crystal  space group  system  method  volume per atom [Å³/atom]  expt.
tetragonal Sc3Ru2Zn intermetallic  P4/mmm  -  r2SCAN+D3(BJ)  16.8  -
rhombohedral ScZnAlO4 (scandium zinc aluminum oxide)  R3m  -1.2% uniaxial strain along [0001]  PET-OMat-S (machine-learned potential)  11.1  -
delafossite ScCuO2  R-3m  -  SevenNet-l3i5 (machine-learned potential)  13.0  volume 12.75 Å³/atom (diffraction)
rhombohedral CdHfN2 (cadmium hafnium nitride)  R-3m  -1.6% biaxial strain in the (0001) plane  SCAN+rVV10  12.2  -
orthorhombic TaNbCo intermetallic  Fmmm  -  GGA-PBEsol  15.1  -
TiMo3  P4/mmm  -  DFT-LDA  14.9  -
tetragonal MgCu3 intermetallic  I4/mmm  -  PET-OMat-S (machine-learned potential)  13.3  -
orthorhombic K2PdSe2 (potassium palladium selenide)  Cmc21  -  r²SCAN  27.9  -